crystal & symmetry & case & theory & remark & result & expt. \\
\hline
rock-salt GaP & - & - & GFN1-xTB (tight binding) & - & atomic volume 18.6 Å³ per atom & GaP (F-43m): volume = 20.24 Å³/atom (diffraction) \\
face-centered cubic Ta & - & - & r2SCAN & - & atomic volume 18.6 Å³ per atom & Ta (P-421m): volume = 18.41 Å³/atom (diffraction) \\
ordered Mg$_{0.5}$Zn$_{0.5}$S$_{0.75}$Se$_{0.25}$ & No. 156 & -0.8% equibiaxial strain in (0001) & PBEsol & - & frequency of the lowest Γ-point optical mode (negative values denote imaginary frequencies) 47.10 cm⁻¹; direction-averaged optical dielectric constant 5.275; orientationally averaged refractive index in the long-wavelength limit 2.297 & - \\
ordered Ga$_{0.75}$In$_{0.25}$P$_{0.75}$Sb$_{0.25}$ & No. 25 & - & PET-OMAD-S (machine-learned potential) & - & frequency of the lowest Γ-point optical mode (negative values denote imaginary frequencies) 48.62 cm⁻¹ & - \\
Sc3AlN4 & I4/mmm & +0.5% biaxial strain in the (001) plane & PBEsol & without LO-TO splitting & highest phonon wavenumber at q = 0 (without LO–TO splitting) 605 cm⁻¹ & - \\
Pb2HfNbO6 & P4/mmm & P4/mmm order with 67% unlike pairs & revTPSS & - & DOS near E$_{F}$ (about ±0.4 eV) 0.396 states/eV per atom & - \\
In$_{2}$LiPd & No. 225 & - & PBE & - & DOS near E$_{F}$ (about ±0.2 eV) 0.278 states/eV per atom; average v$_{F}$ 10.41 10⁵ m/s; shear modulus (VRH average) 26.30 GPa; E$_{VRH}$ 69.85 GPa; elastic stiffness c11 81.90 GPa; elastic stiffness c12 60.68 GPa & - \\
Nb5CN4 & R-3m & at 9 GPa & WC & - & DOS near E$_{F}$ (about ±0.2 eV) 0.412 states/eV per atom & - \\
O$_{3}$W & No. 1 & -0.75% equibiaxial strain in (001) & BLYP & doubtful & CBM effective mass 2.43 m0 & unstrained O3W (P21/c): electron mass = 0.9 m_e (298 K, approximate value) \\
SnSSe & - & sheet, +2.25% uniaxial strain in its plane, at right angles to a shortest lattice vector, other dimensions held & PBE & - & hole effective mass (harmonic mean over directions) 0.385 m0; strain energy 3.872 meV per atom; 2D uniaxial stress σ (positive in tension) 1.333 N/m & - \\
tetragonal BaO$_{3}$Ti & - & -1% equibiaxial strain in (001) & PBE & - & strain energy 1.885 meV per atom; mean biaxial stress (tension positive) -2.185 GPa & - \\
Bi$_{4}$CdGa$_{4}$Ni & No. 21 & - & PBEsol & - & maximum distance from Ni to its first-shell neighbors 2.758 angstrom & - \\
HfZrW2Mo2 & Imm2 & - & r2SCAN & - & atomic volume 18.2 Å³ per atom & - \\
ordered Mg$_{0.875}$Zn$_{0.125}$O & No. 10 & - & SevenNet-0 (machine-learned potential) & - & atomic volume 9.7 Å³ per atom & - \\
MoNi3Ge2Si2 & Pm & - & PBE & - & atomic volume 13.8 Å³ per atom & - \\
TiNb3Ni12 & Pmm2 & - & PBE & - & atomic volume 12.2 Å³ per atom & - \\